With GFN1-xTB (tight binding), we obtain for simple cubic elemental silicon (at a pressure of 2.5 GPa) a volume per atom of 17.0 A^3/atom. Measurements on Si (Fd-3m) at ambient pressure find a volume of 20.02 Å³/atom (diffraction).
With Tersoff (force field), we obtain for wurtzite GaN [P63mc] (+1.5% uniaxial strain along [11-20]) a volume per atom of 11.5 A^3/atom. In the lab, unstrained GaN (P63mc) shows a volume of 11.52 Å³/atom (diffraction).
Calculations on TaNbP₂ [Pmm2, No. 25] (+1% axial strain in the [100] direction) with PET-OMat-S (machine-learned potential) yield a volume per atom of 16.1 A^3/atom.
Calculations on ScGaAl4N6 [Cm] with LDA yield a volume per atom of 10.9 A^3/atom.
With Stillinger-Weber (force field), we obtain for CdZnSSe [P3m1] a volume per atom of 23.8 A^3/atom.
With PET-OMat-S (machine-learned potential), we obtain for Hg₄SSeTe₂ [P3m1, No. 156] a volume per atom of 32.9 A^3/atom.
With LDA, we obtain for SnGeTe₂ [P4mm, No. 99] (remark: doubtful: it relaxed to a cell whose proportions differ from the given one's by over 8%) a volume per atom of 26.7 A^3/atom.
Calculations on Sc₂AlN₃ [I4/mmm, No. 139] with r2SCAN yield a volume per atom of 10.5 A^3/atom.
With PBE+D3(BJ), we obtain for Zn₄Te₃S [P4̄3m, No. 215] (-0.8% (001) biaxial strain) a volume per atom of 26.0 A^3/atom.
With PET-OMat-S (machine-learned potential), we obtain for L10 AgAu [P4/mmm, No. 123] (+2% axial strain in the [100] direction) a volume per atom of 17.9 A^3/atom.
Calculations on δ-hafnium(III) nitride (+2.25% (001) biaxial strain) with PBE+rVV10L yield a volume per atom of 12.0 A^3/atom. Measurements on unstrained HfN (Fm-3m) find a volume of 11.53 Å³/atom (diffraction).
With PBEsol, we obtain for Cs4Si3S3 [Fmm2] a volume per atom of 34.2 A^3/atom.
Calculations on Ti₂W₂AlC₃ [P3m1, No. 156] (+1.5% (0001) biaxial strain) with r2SCAN yield a volume per atom of 12.2 A^3/atom.
With LDA, we obtain for Ce₃Ga [Pm3̄m, No. 221] (at a pressure of 0.5 GPa) a volume per atom of 22.2 A^3/atom.
Calculations on RbCuTiN₂ [P4̄m2, No. 115] with MACE-MPA-0 (machine-learned potential) yield a volume per atom of 17.1 A^3/atom.
With PBE+D3(BJ), we obtain for SbVS₄ [P6₃/mmc, No. 194] a volume per atom of 19.3 A^3/atom.
With r2SCAN, we obtain for La₄ZrSi₂O₁₂ [R3̄, No. 148] (-2.4% (0001) biaxial strain) a volume per atom of 11.5 A^3/atom.
Calculations on titanium(IV) oxide [P3₁21, No. 152] (-0.5% axial strain in the [0001] direction) with PET-MAD-S 1.6+D3(BJ) (machine-learned potential) yield a volume per atom of 19.6 A^3/atom. As measured, unstrained TiO2 (P42/mnm) has a volume of 10.41 Å³/atom (diffraction).
With PET-OMat-S (machine-learned potential), we obtain for Al₄PAs₃ [P4̄3m, No. 215] (+1% axial strain in the [001] direction) a volume per atom of 22.9 A^3/atom.
With PBE, we obtain for rock-salt lithium chloride [Fm3̄m, No. 225] (-1% (001) biaxial strain) a volume per atom of 17.0 A^3/atom. Experiment gives unstrained LiCl (Fm-3m) a volume of 17.00 Å³/atom (diffraction).
Calculations on LiSb₂NbO₆ [P4mm, No. 99] with PBE+D3(BJ) yield a volume per atom of 14.4 A^3/atom.
Calculations on 1T-platinum(IV) selenide (at a pressure of 1.5 GPa) with LDA yield a volume per atom of 18.9 A^3/atom. In the lab, PtSe2 (P-3m1) at ambient pressure shows a volume of 20.18 Å³/atom (diffraction).
With SevenNet-l3i5 (machine-learned potential), we obtain for LiFeS₂O₈ [C2/m, No. 12] a volume per atom of 12.2 A^3/atom.
Calculations on ZrMoGeSi3 [Amm2] with PET-OMAD-S (machine-learned potential) yield a volume per atom of 15.0 A^3/atom.